Computed values

Compound & Space group & System & Functional & Remark & Result & measured \\
\hline
MgRu2Nb & Fm-3m & - & r2SCAN-L & - & density of states within about 0.2 eV of the Fermi level 0.757 states/eV per atom; mean Fermi velocity 3.972 10⁵ m/s & - \\
WNb2Si3C6 & P3m1 & - & LDA & - & density of states within about 0.4 eV of the Fermi level 0.294 states/eV per atom & - \\
SnGe2Si3N8 & Pm & - & MACE-MPA-0 (machine-learned potential) & - & formation energy -0.54 eV per atom & - \\
MgIr2Sc4 & R-3m & - & PET-OMAD-S (machine-learned potential) & - & bulk modulus 106 GPa & - \\
Ru6Mn3CrNb2 & C2/m & - & PET-OMat-S (machine-learned potential) & - & formation energy -0.05 eV per atom & - \\
Sn2Nb5V & P-4m2 & - & PBEsol & - & calculated band gap 0.00 eV & - \\
CoFe2 & P-3m1 & -2.4% biaxial strain in the (0001) plane & HSE06 & - & density of states within about 0.2 eV of the Fermi level 0.242 states/eV per atom; spin polarisation near the Fermi level -22.59 %; largest spin moment on one atom 2.976 μB & - \\
Hf5Fe4Au & P4/mmm & - & SG4 & - & calculated band gap 0.00 eV & - \\
Pb2Au2Ba & P21/m & - & PBEsol & - & volume 27.6 Å³ per atom & - \\
OsAc2KSe6 & Fm-3m & - & TPSS & doubtful: it includes the strain energy of another functional's geometry & formation energy -0.81 eV per atom & - \\
Ir2CoSi4 & C2/m & on the lattice of CoIr2Ge4 & PBEsol & - & calculated band gap 0.00 eV & - \\
MgCN2 & R-3m & -1.5% biaxial strain in the (11-20) plane & PBEsol & doubtful & mean electron effective mass 0.96 electron masses & - \\
Hf3S5Se & Cm & - & r2SCAN+D3(BJ) & - & calculated smallest direct gap 1.383 eV & Hf3S5Se (alloy, P-3m1): band gap = 1.73 eV (300 K, optical absorption edge) \\
Al4Ga2P5As & P3m1 & - & r2SCAN+D3(BJ) & - & calculated band gap 1.68 eV & - \\
C6NH6Br3 & P21/m & -3% biaxial strain in the (001) plane, other dimensions held & HSE06@PBE & - & calculated smallest direct gap 4.407 eV & - \\
Cr4BC & I422 & -0.8% biaxial strain in the (001) plane & MACE-MPA-0 (machine-learned potential) & - & volume 8.9 Å³ per atom & - \\
MnMg6O8 & Fm-3m & +1% uniaxial strain along [001] & PBEsol & - & net magnetic moment 0.20 μB per atom & - \\
V2Mn4GeSi & P4/mmm & - & PET-OMat-S (machine-learned potential) & - & elastic constant C44 85.84 GPa; Poisson's ratio (Hill average) 0.287; longitudinal speed of sound in a polycrystal 6.543 km/s; transverse speed of sound in a polycrystal 3.573 km/s; elastic Debye temperature 521.0 K & - \\
NiAs-type MgS & - & - & r²SCAN & - & transverse speed of sound in a polycrystal 4.309 km/s; elastic Debye temperature 547.4 K & - \\
Sm4SbSe3 & I4/mmm & -2% biaxial strain in the (001) plane & PET-OMat-S (machine-learned potential) & - & volume 26.3 Å³ per atom & - \\
AlB2 & P6/mmm & -2% uniaxial strain along [1-100] & r²SCAN & - & volume 8.3 Å³ per atom & - \\
Au2LaGeSb & P4/nmm & - & WC & - & formation energy -0.55 eV per atom & - \\
Ba3TaTi2O9 & P-3m1 & - & LDA & doubtful: it includes the strain energy of another functional's geometry & formation energy -3.71 eV per atom & - \\
CaAt2 & P-3m1 & +3% biaxial strain in the (0001) plane & r2SCAN+D3(BJ) & - & volume 45.2 Å³ per atom & - \\
La4PtSeS2 & Imma & Imma order with 62% unlike pairs & PET-MAD-S 1.6 (machine-learned potential) & - & transverse speed of sound in a polycrystal 2.290 km/s; elastic Debye temperature 253.8 K & - \\
Sc3TiN2 & P63/mmc & at 6 GPa & r²SCAN & - & lattice constant a 3.116 Å; lattice constant c 20.31 Å; density 4.098 g/cm³; mean distance to the nearest neighbour 2.344 Å & - \\
VMgO3 & Cmcm & - & HSE06 & doubtful: it includes the strain energy of another functional's geometry & formation energy -2.82 eV per atom & - \\
Zn2Cd2MgO5 & Cc & - & HSE06 & - & formation energy -1.56 eV per atom & - \\
MgPt5Al4 & P4/mmm & - & r²SCAN & - & formation energy -1.01 eV per atom & - \\
C10H12Br2CuN4O2 & P-1 & at 4 GPa & optB86b-vdW & - & largest spin moment on one atom 0.000 μB & - \\
BeCaNH & P3m1 & - & PBEsol+D3(BJ) & - & volume 9.7 Å³ per atom & - \\
Rh7Au2 & P-31m & - & PBEsol & - & density of states within about 0.2 eV of the Fermi level 1.693 states/eV per atom & - \\